Relaxed structures from a DFT study of Ca on Ge's site in Ge (Fd-3m)

They can include metastable forms and reference structures, such as a clean host or a free molecule. Learned potentials proposed many of the starting structures, and made any amorphous part.

A periodic cell (CaGe53, charge -2), relaxed in r2SCAN with forces of up to 0.31 eV/Å left:
54
Lattice="8.5147 -8.5147 0 8.5147 0 8.5147 0 -8.5147 8.5147" pbc="T T T"
Ca 8.142 -8.892 1.861
Ge 7.927 -6.2 1.979
Ge 2.319 -0.594 1.983
Ge 4.961 -3.559 2.167
Ge 9.442 -10.676 3.588
Ge 6.358 -7.584 3.581
Ge 3.536 -4.98 3.613
Ge 7.86 -9.168 4.917
Ge 10.681 -6.349 4.901
Ge 7.806 -3.542 4.984
Ge 4.977 -0.707 4.987
Ge 4.837 -6.429 5.106
Ge 2.088 -3.68 5.109
Ge 6.433 -10.592 6.317
Ge 12.068 -10.671 6.397
Ge 9.271 -7.757 6.364
Ge 6.355 -4.961 6.397
Ge 9.24 -13.668 6.598
Ge 3.36 -7.788 6.591
Ge 7.989 -0.529 7.642
Ge 7.817 -12.029 7.736
Ge 4.993 -9.214 7.739
Ge 10.663 -9.206 7.789
Ge 7.82 -6.366 7.789
Ge 13.543 -6.335 7.759
Ge 4.855 -3.657 7.848
Ge 10.693 -3.488 7.76
Ge 1.517 -6.997 8.339
Ge 14.903 -10.636 8.969
Ge 11.847 -13.692 9.105
Ge 6.386 -13.377 9.226
Ge 3.653 -10.65 9.231
Ge 9.23 -10.633 9.214
Ge 6.389 -7.797 9.214
Ge 12.103 -7.753 9.184
Ge 9.271 -4.925 9.184
Ge 10.692 -12.065 10.581
Ge 7.819 -9.207 10.635
Ge 13.547 -9.17 10.577
Ge 10.663 -6.363 10.623
Ge 4.959 -6.338 10.584
Ge 7.855 -3.48 10.578
Ge 14.937 -13.433 11.97
Ge 12.11 -10.604 11.97
Ge 12.147 -16.315 12.063
Ge 9.231 -13.398 12.06
Ge 6.398 -10.632 12.078
Ge 9.243 -7.783 12.063
Ge 13.527 -12.015 13.398
Ge 10.723 -9.202 13.432
Ge 7.827 -6.302 13.432
Ge 14.935 -16.287 14.821
Ge 9.254 -10.615 14.821
Ge 12.108 -13.436 14.852
